Computed values

compound & symmetry & functional & remark & calculated band gap [eV] & lab value \\
\hline
Cd3Te2Br2 & P42/nmc & G0W0 with spin-orbit coupling & - & 2.11 & - \\
Nb₄KrF₂₂ & P1̄, no. 2 & HSE06 hybrid DFT & - & 5.55 & - \\
Ag₅Cr₃O₁₂ & P3̄m1, no. 164 & r2SCAN meta-GGA & - & 0.00 & - \\
perovskite LaErO₃ & - & HSE06 hybrid DFT & 4f levels left out & 6.40 & - \\
La₄AsP₃ & Pm3̄m, no. 221 & HSE06 with spin-orbit coupling & - & 0.00 & - \\
PbSm2ZrO7 & P2/c & HSE06 hybrid DFT & 4f levels left out & 3.42 & - \\
CsRbWMo₂Tc₃Sb₃Se₃ & P2₁/m, no. 11 & HSE06 hybrid DFT & - & 0.00 & - \\
CaLaN₃ & P4/nmm, no. 129 & r2SCAN meta-GGA & - & 0.31 & - \\
SrPbS2 & I41/amd & HSE06 hybrid DFT & - & 2.18 & - \\
InO(OH) & Pmn2₁, no. 31 & HSE06 hybrid DFT & - & 3.56 & optical gap = 3.7 eV (at an unstated temperature, by diffuse reflectance, on a powder) \\
BiMn₃(IO₃)(SeO₃)₇ & P1, no. 1 & HSE06 hybrid DFT & - & 2.06 & - \\
ThTaN3 & R3m & r2SCAN meta-GGA & - & 1.55 & - \\
AcGe3 & R-3m & r2SCAN meta-GGA & - & 0.00 & - \\
Sr(HF2)2 & Fddd & HSE06 hybrid DFT & - & 9.78 & - \\
Y₂Hf₂Mo₇O₂₈ & C2/c, no. 15 & HSE06 hybrid DFT & - & 4.70 & - \\
Cu₄Mg₃TeO₈ & R3̄m, no. 166 & r2SCAN+rVV10 & - & 0.31 & - \\